{"compound": "SnPtTe4", "space_group": "Imma, #74", "method": "PET-MAD-S 1.6 (machine-learned potential)", "V/N [Å³ per atom]": 32}
{"compound": "ilmenite-type MnNiO3", "method": "PBE", "remark": "not the ground state", "V/N [Å³ per atom]": 10}
{"compound": "Mo2SSe2Te", "space_group": "P21/m, #11", "method": "PET-MAD-S 1.6+D3(BJ) (machine-learned potential)", "V/N [Å³ per atom]": 21}
{"compound": "Ti2PdNiSi2", "space_group": "Pmc21", "method": "PBE", "V/N [Å³ per atom]": 14}
{"compound": "NbMoSe4", "space_group": "Cm", "method": "PBE+D3(BJ)", "V/N [Å³ per atom]": 20}
{"compound": "B33 ZrNi", "space_group": "Cmcm", "experiment": "volume = 16.65 Å³/atom (diffraction)", "method": "PBE", "V/N [Å³ per atom]": 17}
{"compound": "ceria", "space_group": "I41/amd, #141", "experiment": "CeO2 (Fm-3m): volume = 13.18 Å³/atom (298 K, diffraction)", "method": "MACE-MPA-0 (machine-learned potential)", "V/N [Å³ per atom]": 18}
{"compound": "Zn3SiO5", "space_group": "P4/nmm, #129", "method": "PBE", "V/N [Å³ per atom]": 11}
{"compound": "vanadium disulfide", "space_group": "P-3m1, #164", "method": "PBE+D3(BJ)", "V/N [Å³ per atom]": 16}
{"compound": "SnPb2HgSeTe3", "space_group": "Pm", "method": "SevenNet-0 (machine-learned potential)", "V/N [Å³ per atom]": 33}
{"compound": "rosiaite-type lead metaantimonate", "experiment": "volume = 14.54 Å³/atom (diffraction)", "method": "r²SCAN", "V/N [Å³ per atom]": 15}
{"compound": "ScInAlGaO6", "space_group": "Cm", "method": "SevenNet-l3i5 (machine-learned potential)", "V/N [Å³ per atom]": 12}
{"compound": "Hf3TiSSe7", "space_group": "Cm, #8", "method": "PBE+D3(BJ)", "V/N [Å³ per atom]": 23}
{"compound": "NbMo2WS3Se5", "space_group": "Pm", "method": "LDA", "V/N [Å³ per atom]": 19}
{"compound": "t-zirconia", "experiment": "volume = 11.13 Å³/atom (diffraction)", "method": "PBE", "V/N [Å³ per atom]": 12}
{"compound": "Sb3GaSe4Te2", "space_group": "Cm", "method": "rev-vdW-DF2", "V/N [Å³ per atom]": 28}